| formula | symmetry | system | experimental value | method | result |
|---|---|---|---|---|---|
| Al3As2N | I-4m2 | +1.5% uniaxial strain along [110], other dimensions held | - | HSE06 | calculated smallest direct gap 0.997 eV |
| Be2Hg4TeSe5 | Cm | -4.5% biaxial strain in the (001) plane | - | HSE06 | calculated smallest direct gap 0.920 eV; energy relative to the unstrained cell 37.72 meV/atom; mean in-plane stress, positive in tension -5.398 GPa |
| KHI2 | I4/mcm | - | - | sX-LDA | calculated smallest direct gap 4.460 eV; hole mass (harmonic mean over directions) 0.672 m_e |
| Cd3STe2 | Imm2 | - | - | evGW0@r²SCAN | calculated smallest direct gap 1.592 eV |
| RbVCl6 | F-43m | - | - | HSE12 | calculated smallest direct gap 2.471 eV |
| BaS2 | I4/mcm | - | - | PBEsol | calculated smallest direct gap 1.568 eV |
| thortveitite-type Lu2O7Si2 | - | -3% biaxial strain in the (100) plane | unstrained Lu2O7Si2 (C2/m): optical gap 7.15 eV (10 K, exciton peak in synchrotron VUV luminescence excitation) | DD-RSH-CAM+SOC | calculated smallest direct gap 8.572 eV |
| TaMnCoAl | F-43m | at 3 GPa | - | evGW0@r²SCAN | calculated smallest direct gap 0.394 eV |
| Ge2Mg3O8Zn | R-3m | - | - | DD-RSH-CAM+SOC | calculated smallest direct gap 6.536 eV |
| BiGaO3 | Cm | +2% biaxial strain in the (001) plane | - | PBEsol | calculated smallest direct gap 2.977 eV |
| CsGeI6Sb | P312 | at 3 GPa | - | HSE06 | calculated smallest direct gap 2.732 eV |
| H6IrPbRb | P3m1 | - | - | HSE06 | calculated smallest direct gap 3.142 eV |
| Pb4Be2S3Se3 | C2/m | - | - | HSE06 | calculated smallest direct gap 1.565 eV; hole mass (harmonic mean over directions) 0.379 m_e |
| SSeSr2 | P4/mmm | - | - | B3PW91 | calculated smallest direct gap 3.664 eV |
| SSeZn2 | I-42d | +1% biaxial strain in the (110) plane | - | r²SCAN-L | calculated smallest direct gap 1.869 eV |
| chalcopyrite AgSe2Tl | - | - | - | HISS | calculated smallest direct gap 0.485 eV; hole mass (harmonic mean over directions) 0.147 m_e |